DFT results

Q: What does LDA give for YCdAsSe in R3m, #160?
A: The mean atomic volume is 29 Å³/atom.

Task: estimate the r²SCAN+D3(BJ)-ATM result for AgMgCl3 in R-3, #148.
Answer: mean atomic volume 22 Å³/atom

Q: What does HSE give for PbSnCd2Ge2P2As2 in P1, #1 (+1.6% biaxial strain in the (100) plane)?
A: The mean atomic volume is 25 Å³/atom.

Task: estimate the PBEsol+D3 result for Cu2ZnSiS4 in Pmn21.
Answer: mean atomic volume 17 Å³/atom
Measurements on it find a volume of 18.26 Å³/atom (296 K, diffraction).

Task: estimate the LDA result for BSCl in P2_1/m, #11.
Answer: mean atomic volume 17 Å³/atom

Task: estimate the PET-OMat-S (machine-learned potential) result for TiNbCN in P-6m2, #187.
Answer: mean atomic volume 11 Å³/atom

Task: estimate the GGA-PBEsol result for In4RbI5 in I4/m, #87.
Answer: mean atomic volume 41 Å³/atom

Q: What does r²SCAN give for Ba2ScRuO6 in Fm-3m (remark: not the ground state)?
A: The mean atomic volume is 13 Å³/atom.

Task: estimate the LDA+U result for ZnCu4Hf in F-43m, #216.
Answer: mean atomic volume 13 Å³/atom

Q: What does r²SCAN give for FeMgF6 in R-3, #148 (+2.4% biaxial strain in the (0001) plane) (remark: doubtful: two programs disagree under PBEsol)?
A: The mean atomic volume is 13 Å³/atom.

Task: estimate the MACE-MPA-0 (machine-learned potential) result for CuAuRhY in Pmmm, #47.
Answer: mean atomic volume 17 Å³/atom

Task: estimate the r²SCAN result for L12 Fe3Ga in Pm-3m.
Answer: mean atomic volume 12 Å³/atom
Measurements on Fe3Ga (Pm-3m) find a volume of 12.45 Å³/atom (diffraction).

Task: estimate the r²SCAN result for Li3H3As2 in Pm.
Answer: mean atomic volume 16 Å³/atom

Task: estimate the r²SCAN+D3(BJ) result for Bi2Sr3S4Te2 in R-3m, #166.
Answer: mean atomic volume 29 Å³/atom

Q: What does GGA-PBEsol give for Cd3HgSe3Te in P3m1, #156?
A: The mean atomic volume is 30 Å³/atom.

Q: What does N12 give for ordered In0.5Al0.5Sb in P3m1, #156?
A: The mean atomic volume is 32 Å³/atom.

Task: estimate the GGA-PBEsol result for Sr4O2SBr2 in C2/m, #12 (remark: doubtful: two programs disagree under PBEsol).
Answer: mean atomic volume 26 Å³/atom

Q: What does r²SCAN give for Zr2CO in R-3m, #166?
A: The mean atomic volume is 13 Å³/atom.

Q: What does MACE-MPA-0 (machine-learned potential) give for RhMgAgH6 in F-43m, #216?
A: The mean atomic volume is 9 Å³/atom.

Q: What does mBEEF give for Al2GaScN4 in Pm, #6?
A: The mean atomic volume is 12 Å³/atom.

Q: What does PET-MAD-S 1.6 (machine-learned potential) give for ringwoodite (magnesium orthosilicate)?
A: The mean atomic volume is 9 Å³/atom.
In experiments on it, the volume is 9.36 Å³/atom (diffraction).

Q: What does r²SCAN+rVV10 give for Ni2Se in Cmcm, #63?
A: The mean atomic volume is 15 Å³/atom.

Q: What does HSE give for ordered GaP0.5Sb0.5 in Cm, #8?
A: The mean atomic volume is 24 Å³/atom.

Q: What does HSE give for HfAl2SrO6 in R3, #146?
A: The mean atomic volume is 11 Å³/atom.

Q: What does r²SCAN give for antiperovskite Mg3NAs in Pm-3m (at 2.5 GPa)?
A: The mean atomic volume is 14 Å³/atom.

Task: estimate the optB88-vdW result for K4PdPtH4 in Cmmm.
Answer: mean atomic volume 20 Å³/atom

Q: What does r²SCAN give for CdFrCl3 in P6_3/mmc, #194?
A: The mean atomic volume is 32 Å³/atom.

Task: estimate the SevenNet-0 (machine-learned potential) result for Hf2YN3 in P-3m1, #164 (-2% uniaxial strain along [0001]).
Answer: mean atomic volume 12 Å³/atom

Q: What does MACE-MPA-0 (machine-learned potential) give for V2W3C5 in Amm2?
A: The mean atomic volume is 10 Å³/atom.

Q: What does LC-ωPBE give for AlBP2 in P3m1, #156 (at 5 GPa)?
A: The mean atomic volume is 15 Å³/atom.

Q: What does SevenNet-0 (machine-learned potential) give for Ga3AlN3As in Pm (-2.4% biaxial strain in the (001) plane) (remark: doubtful: it relaxed to a cell whose proportions differ from the given one's by over 8%)?
A: The mean atomic volume is 15 Å³/atom.

Task: estimate the SevenNet-0 (machine-learned potential) result for Al3PtRh2 in P4/mmm, #123.
Answer: mean atomic volume 14 Å³/atom